DFT results

We ran GGA-PBEsol on Pd on the Al site in Heusler NbRu2Al (1 in 8) and found that its density of states within about 0.4 eV of the Fermi level is 0.417 states/eV per atom. When Br substituting for Te (site 2 of 5) in TiPt4Se5Te5 (space group P3m1) (1 in 15) is calculated with rVV10, the density of states within about 0.4 eV of the Fermi level is 0.459 states/eV per atom, the spin polarisation near the Fermi level is 6.48 %, the net spin moment of the cell is 0.426 μB and the largest spin moment on one atom is 0.150 μB. We ran r²SCAN on a neutral Al vacancy in trigonal Hf3RhCo2Al3 (space group No. 157) (27-atom cell) and found that its mean outward shift of the defect site's first shell of neighbours is -0.073 Å and its largest shift of a host atom is 0.322 Å. When tetragonal MgPd8 (space group No. 139) is calculated with GGA-PBEsol, the lowest optical phonon at the zone centre (negative if imaginary) is 126.8 cm⁻¹. When trigonal SrYZn2Ga2 (space group No. 164) is calculated with GGA-PBEsol (remark: without LO-TO splitting), the top optical phonon is 208 cm-1. When a (100)-oriented surface of orthorhombic Ti3Co (space group No. 44) (8.6 Å film) is calculated with vdW-DF3-opt2 (remark: doubtful: it includes the strain energy of another functional's geometry), the surface energy is 2.3 J/m2. When HoSI (space group Pmmn) is calculated with rVV10 (remark: doubtful: the cells may be in different spin or electronic states, so their differences needn't come from the stated change), the mean distance to the nearest neighbour is 2.843 Å. We ran HSE on Sc6ReO12 (space group R-3) and found that its lattice constant a is 9.235 Å and its lattice constant c is 8.691 Å. In the lab, Sc6ReO12 (R-3) shows a = 9.248, c = 8.72 Å (single crystal, single-crystal X-ray diffraction).